formula, symmetry, system, functional, remark, calculated band gap E_g [eV], expt.
TaNbC, Pm, -, r2SCAN, -, 0.00, -
CdSnSSe, R3m, cell parameters taken from PbSnSSe, PBE0, -, 1.33, -
ordered Sn0.5625Si0.4375, Cm, "(001) biaxial strain, ε = +3.6%", WC, -, 0.00, -
ordered GeS0.25Se0.75, Pm, -, GW (G₀W₀@PBE), "doubtful: the step to a band edge, which was taken from another method's bands, may not hold here", 1.05, "GeS0.25Se0.75 (alloy, Pnma): band gap = 1.27 eV (nanostructure, diffuse reflectance)"
Ba2PbHfO6, P4/mmm, -, PBE+U, -, 0.80, -
ordered Hf0.5Ti0.5MoO4, P2/m, "uniaxial strain ∥ [001]: +1.5%, transverse dimensions constant", HSE06, -, 0.00, -
CdBiSbTe4, -, 2D sheet, HSE06, -, 1.01, -
ordered GaTe0.5Se0.5, R3m, "(0001) biaxial strain, ε = -0.75%", PBE+D3(BJ), -, 0.39, "GaTe0.5Se0.5 (alloy, monoclinic, C2/m): band gap = 1.8 eV (nanostructure, photoluminescence)"
ordered Ga0.25Al0.75Sb0.5As0.5, Amm2, -, PBE+D4, -, 0.50, -
HfSi3O8, C2, +0.8% uniaxial strain along [001], PBE, -, 5.08, -
In2GeSiO7, Cm, -, HSEsol, -, 3.89, -
Y2CdP2Br2, R3m, "(0001) biaxial strain, ε = +0.75%", HSE06, -, 1.21, -
Ga2Al2N3Sb, Pm, "(001) biaxial strain, ε = -1.5%", r2SCAN, -, 0.00, -
NaAgO2, C2/m, "[010], [100] shear strain component = +3%", vdW-DF-C09, -, 0.41, -
Ta4WS10, -, 2D sheet, PBE, -, 0.00, -
PtSSe, P3m1, P3m1 order with 25% unlike pairs, r²SCAN+D3(BJ), -, 0.00, -
cubic CaF2, -, -, PBE0@PBE, -, 9.99, band gap = 12.0 eV (approximate value)
VRh2Sn, I4/mmm, -, SCAN, -, 0.00, -
ordered GaP0.2As0.8, I-4, -, PBE0, -, 1.93, "GaP0.2As0.8 (alloy, F-43m): band gap = 1.65 eV (300 K, direct, electroreflectance)"
Ru3Cu, Pmm2, -, r2SCAN, -, 0.00, -
HfAu2, I4/mmm, -, rSCAN, -, 0.00, -
h-ScN, P63/mmc, -, HSE06, -, 1.48, "ScN (rock salt, Fm-3m): band gap = 1.2 eV (ARPES)"
CsTlSnF6, P3m1, -, GW (G₀W₀@PBE), -, 8.19, -
PbTiO3, P4/mbm, -, HSE06, -, 2.77, -